PBEsol predicts that CdAlSbS (space group #160) has a volume of 27 Å³ per atom. SOGGA gives CuAl₃Sb₂Te₂ (space group #115) a volume of 28 Å³ per atom. PET-OMAD-S (machine-learned potential) gives ordered MoAs₀.₅P₀.₅ (space group #26) a volume of 15 Å³ per atom. PET-OMAD-S (machine-learned potential) predicts that Au₂In₃Sn (space group #160) has a volume of 24 Å³ per atom. HSE06 gives BePbSb₂ (space group #122) a volume of 29 Å³ per atom. PBEsol gives Cs₂FeGeTe₄ (space group #121) a volume of 36 Å³ per atom. r²SCAN gives YCuSi (space group #189) a volume of 18 Å³ per atom. In the lab, YCuSi (P63/mmc) shows a volume of 18.49 Å³/atom (diffraction). PET-OMat-S (machine-learned potential) predicts that LiAgPb2I6 (space group R3) (at 8 GPa) has a volume of 30 Å³ per atom. SevenNet-0+D3(BJ) (machine-learned potential) gives Rb₂CaMgF₆ (space group #225) a volume of 16 Å³ per atom. PBE0+SOC gives ordered InAs₀.₅Sb₀.₅ (space group #122) a volume of 31 Å³ per atom. SOGGA gives CaRhNiGe₂ (space group #119) a volume of 17 Å³ per atom. r²SCAN predicts that TiVGe (space group #189) has a volume of 15 Å³ per atom.